DFT results

PBE predicts that a sheet of Cu2MnBr6 has a net moment of 0.3 μB/atom.

LDA predicts that manganese(IV) oxide (Fm3̄m, no. 225) has a net moment of 0.3 μB/atom.

TPSS gives nickel bismuthide (P6₃/mmc, no. 194) (on the lattice of NiSb) a net moment of 0.0 μB/atom.

r2SCAN gives tetragonal perovskite PbVO₃ (+1.6% biaxial strain in the (110) plane, other dimensions held) a net moment of 0.2 μB/atom.

PBEsol gives Cs₂AuMnCl₆ (P3̄m1, no. 164) (at 2 GPa) a net moment of 0.4 μB/atom.

PBEsol gives ZrCrN₂ (R3̄m, no. 166) a net moment of 0.5 μB/atom.

PBE+U gives SrVFeO₄ (Cm, no. 8) a net moment of 0.0 μB/atom.

r2SCAN gives CsBaMnO₃ (Cmce, no. 64) a net moment of 0.7 μB/atom.

WC gives PbFe₂HfO₆ (R3, no. 146) a net moment of 0.0 μB/atom.

LAK gives MnBi2S4 (R-3m) a net moment of 0.7 μB/atom.

PBE gives CoPt (Pm3̄m, no. 221) a net moment of 1.2 μB/atom. Experiment gives CoPt (P4/mmm) a saturation moment per atom of 1.2 μB (magnetization).

PBEsol predicts that CoAgCuAl (I4̄m2, no. 119) (+2% biaxial strain in the (001) plane) has a net moment of 0.0 μB/atom.

PBE+U gives MgEuPb (Pnma, no. 62) a net moment of 0.0 μB/atom.

LDA predicts that rubidium iron molybdate (P3̄m1, no. 164) has a net moment of 0.1 μB/atom.

PBE predicts that CoPd₄Ga (Pnma, no. 62) has a net moment of 0.0 μB/atom.

r2SCAN gives MnZrO₃ (R3̄, no. 148) (on the lattice of MnTiO3) a net moment of 0.0 μB/atom.

PBEsol gives Fe₄S₃F₅ (Cmcm, no. 63) (remark: not the ground state) a net moment of 1.2 μB/atom.

PBE predicts that Ti₃V₅C₄ (P3m1, no. 156) has a net moment of 0.1 μB/atom.

PBE predicts that CaMnF₄ (I4/mcm, no. 140) (-1.2% biaxial strain in the (001) plane) has a net moment of 0.8 μB/atom.

LDA predicts that an ultrathin sheet of cerium tritelluride (remark: doubtful) has a net moment of 0.2 μB/atom.

LDA gives LaVTe4 (P2/m) a net moment of 0.2 μB/atom.

PBEsol gives L12 Ni₃Mn (Pm3̄m, no. 221) a net moment of 1.1 μB/atom. Experiment gives Ni3Mn (Pm-3m) a saturation moment per atom of 1.02 μB (Cu3Au type (L1_2)).

PBE+U gives Cs₂EuAs₅ (Cmc2₁, no. 36) a net moment of 0.0 μB/atom.

WC predicts that MnCoNi (P3m1, no. 156) (+1.5% biaxial strain in the (0001) plane) (remark: doubtful) has a net moment of 0.3 μB/atom.